Calculated properties

- Cu2HgAlS4 (I-42m, No. 121): r2SCAN+rVV10 elongation of the equilibrium morphology 1.02, equilibrium morphology flatness 1, Wulff area fraction of the main facet family 23 %, mean surface energy of the equilibrium morphology 0.66 J m-2, formation energy E_f of 5 nm NPs -0.489 eV/atom, sphericity of the equilibrium crystal shape 0.96
- BaY4Si5O17 (P21/m, No. 11), neutral O-site vacancy: r2SCAN change in net magnetic moment per vacancy 0.00 μB
- TmLuOs (Pnma, No. 62), (210) slab: r2SCAN WF 3.5 eV
- KMgSb (P4/nmm, No. 129), (001) slab: band alignment in G0W0 (on r2SCAN's bands) G0W0 ionization potential 3.16 eV, one-shot GW electron affinity at the most stable facet 0.69 eV
- CuZn2AlS4 (I-4, No. 82): HSE06 calculated minimum vertical gap between the valence and conduction bands 2.98 eV, density 3.76 g/cm^3, formation energy with respect to competing phases 4 meV per atom
- ScSbS3 (P21/m, No. 11), (001) slab: r2SCAN+rVV10 ionization energy (IE) calculated with a semilocal XC functional 5.71 eV, depth of the conduction band minimum below the vacuum level in semilocal DFT 4.82 eV
- chalcopyrite magnesium germanium diarsenide, (110) slab: r2SCAN (remark: on (110), next to As and Mg) energy barrier for H2 dissociation from the molecularly adsorbed state (r²SCAN) 0.90 eV, dissociative adsorption barrier of gas-phase H2 (r2SCAN) 0.784 eV, r2SCAN dissociative adsorption energy of H2 (adjacent fragments) 0.74 eV, energy of the H2 dissociation transition state with the r2SCAN functional 0.78 eV
- dirubidium rhodizonate (RbC3O3) (C2/m, No. 12): r2SCAN+rVV10 density 3.02 g/cm^3, formation energy with respect to competing phases 263 meV per atom, atomization energy per atom 5.68 eV/atom
- cuprite (red copper oxide), Sb replacing O: the study of a defect (r2SCAN, against HSE06's band edges) defect formation energy E_f (EF at midgap, most favorable chemical potentials) 3.69 eV
- Li3Ba2TaN4 (C2/c, No. 15): r2SCAN+rVV10 shear modulus 36 GPa, modulus of elasticity 91 GPa
- FeCo4Al (P3m1): r2SCAN+rVV10 mean surface energy of the equilibrium morphology 2.734 J m-2, equilibrium morphology flatness 1.01, elongation of the equilibrium morphology 1, sphericity of the equilibrium crystal shape 0.95, formation energy E_f of 5 nm NPs 0.019 eV/atom
- Zr2CuGa3 (Cm, No. 8): r2SCAN density 7.49 g/cm^3, formation energy with respect to competing phases -7 meV per atom, atomization energy per atom 4.56 eV/atom, total density of states (TDOS) at EF 0.33 per eV per atom
- Sc4TiN4 (R-3m): r2SCAN ΔHf -1.9 eV/atom
- Ru2O5 (C2/c): r2SCAN density 6.33 g/cm^3, formation energy with respect to competing phases -4 meV per atom, atomization energy per atom 4.86 eV/atom, total density of states (TDOS) at EF 0.05 per eV per atom
- ZrGa (I41/amd, No. 141), (001) slab: RPA, on RPBE's structures E_ads^RPA(CO) -1.34 eV
- AgCu7P8N16 (I-4), (114) surface: PBEsol (remark: may be polar) specific surface energy 1.6 J m-2
- hexagonal Cs2NaFeF6 (R-3m): r2SCAN+U shear modulus 20 GPa, modulus of elasticity 50 GPa
- Hf3Ni5 (Cmcm, No. 63): r2SCAN ΔHf -0.5 eV/atom
- BiAsSe3 (R3m, No. 160): rev-vdW-DF2 volume per atom 26 Å3/atom
- Mn3WO6 (R3, No. 146): r2SCAN+U+rVV10 volume per atom 11 Å3/atom [experiment: Mn3WO6 (R-3): volume 11.96 Å³/atom (diffraction)]
- Y4HfN5 (I4/m, No. 87), (001) slab: r2SCAN+rVV10 specific surface energy 1.4 J m-2
- Cd3ZnTe4 (P-43m): r2SCAN+rVV10 density 5.77 g/cm^3, formation energy with respect to competing phases 8 meV per atom, atomization energy per atom 2.47 eV/atom
- Mn5Fe (Cmmm): r2SCAN (remark: the magnetic order is undecided) maximum local moment m_max 3.66 μB, μ0M 0.00 T, absolute DOS spin polarization at EF 0.00 %, min(E_non-FM) − EFM -175 meV per magnetic atom
- FeIn(BO3)2 (R-3, No. 148): r2SCAN ΔHf -2.2 eV/atom
- Ba2ZnGa (P21/m, No. 11), interstitial O: r2SCAN O–host binding energy for a single guest atom 4.55 eV, excess volume of the cell with one added O atom over the pristine cell 10.2 Å^3, change in total magnetic moment of the cell on adding one O atom -1.41 μB
- Y3O4Br (Cmcm): r2SCAN volume per atom 17 Å3/atom
- HfCuGeAs (P4/nmm): r2SCAN K0 130 GPa
- CaGdPt4 (F-43m, No. 216), (110) slab: r2SCAN specific surface energy 1.5 J m-2
- AgMgInSe3 (Cm), (010) surface: the study of adsorption in HSE06+D4 (starting from r2SCAN+rVV10's structures) (remark: at this coverage) HSE06+D4 adsorption energy of hydrogen 1.16 eV
- rock-salt HfN (Fm-3m), dilute Cd solute: r2SCAN ΔH_sol(Cd on Hf site) 3.21 eV, enthalpy of solution of Cd substituting for Hf at the solubility limit 3.21 eV, relaxation volume of Cd on the Hf site 3.3 Å^3
- HoFeCo (Imma): r2SCAN mean energy for a set of vacant lattice sites 2.12 eV
- Cr4Re (I4/m): r2SCAN density 10.17 g/cm^3, formation energy with respect to competing phases 70 meV per atom, atomization energy per atom 4.18 eV/atom, total density of states (TDOS) at EF 0.50 per eV per atom